DFT results

HSE predicts that Ba2 Mn1 O6 Ti1 (Fm$\bar{3}$m) (remark: not the ground state) has a total magnetic moment per atom of 0.3 μB/atom.
r²SCAN gives Cr2Ru3Ir3 (Fmmm) (remark: doubtful) a total magnetic moment per atom of 0.2 μB/atom.
optPBE-vdW predicts that Fr2MoAgCl6 (Fm-3m) (on the lattice of Fr2MoAgBr6) has a total magnetic moment per atom of 0.3 μB/atom.
r²SCAN+D3(BJ) gives S2 V1 (R3m) (-1.2% uniaxial strain along [1-100]) a total magnetic moment per atom of 0.3 μB/atom.
r²SCAN predicts that Cl2 Cr1 O2 Sr2 (I4/mmm) (on the lattice of Sr2CoO2Cl2) has a total magnetic moment per atom of 0.6 μB/atom.
r²SCAN gives MnCo3 (R-3m) (on the lattice of RuCo3) a total magnetic moment per atom of 2.3 μB/atom. In experiments on unstrained Co0.75Mn0.25 (alloy, Fm-3m), the saturation moment per atom is 0.5 μB (magnetisation).
LDA predicts that LaCr2SiGeC (P4mm) has a total magnetic moment per atom of 0.4 μB/atom.
GGA-PBEsol predicts that MnCr2S4 (P-1) (on the lattice of MnCr2Se4) has a total magnetic moment per atom of 0.0 μB/atom. Experiment gives unstrained MnCr2S4 (spinel, Fd-3m) a saturation moment per atom of 0.186 μB (low temperature, canted Mn sublattice).
HISS gives Fe6BGe2 (P-62m) (remark: doubtful: the cell isn't fully relaxed) a total magnetic moment per atom of 1.9 μB/atom.
LDA predicts that Br6 V1 Zr1 (P$\bar{3}$1m) (at 3 GPa) has a total magnetic moment per atom of 0.0 μB/atom.
HSE predicts that C1 Mn2 (I4/mcm) (remark: doubtful: it relaxed to a cell whose proportions differ from the given one's by over 8%) has a total magnetic moment per atom of 2.3 μB/atom.
LDA gives F4 Fe1 (Cmmm) (+1.5% uniaxial strain along [100]) (remark: not the ground state) a total magnetic moment per atom of 0.0 μB/atom.